Formula & Space group & Case & Method & Atomic volume [Å3/atom] & expt. \\
\hline
Ge8SiC & Imm2 & - & r2SCAN+rVV10 & 20.1 & - \\
In4TeSeS2 & P3m1 & - & PET-MAD-S 1.6+D3(BJ) (machine-learned potential) & 29.0 & - \\
Sc2AlGa3As6 (scandium aluminum gallium arsenide) & Cm & 1.5 GPa & r²SCAN & 20.1 & - \\
BaCuGaP2 (barium copper gallium phosphide) & I-4m2 & - & PET-OMat-S (machine-learned potential) & 20.8 & - \\
Sc5AlN6 (scandium aluminum nitride) & C2/m & - & PET-OMAD-S (machine-learned potential) & 10.7 & - \\
RuCo2TiSi8 (ruthenium cobalt titanium silicide) & P4/mmm & - & GGA-PBEsol & 13.9 & - \\
GaAl2As3 (gallium aluminum arsenide) & P3m1 & - & r²SCAN & 22.8 & - \\
GaB3P2Sb2 & R3m & - & SevenNet-l3i5 (machine-learned potential) & 16.8 & - \\
ordered Ga0.5Al0.5Sb & P-4m2 & - & GGA-PBEsol & 29.7 & - \\
NaMgSb (sodium magnesium antimonide) & P4/nmm & -1.2% isotropic strain within the (001) plane & SevenNet-l3i5 (machine-learned potential) & 27.4 & unstrained NaMgSb (P4/nmm): volume = 27.57 Å³/atom (diffraction) \\
HfNbN2 (hafnium niobium nitride) & Pmma & - & PET-MAD-S 1.6 (machine-learned potential) & 11.1 & - \\
MoTeO6 & Pmn21 & - & rev-vdW-DF2 & 12.2 & - \\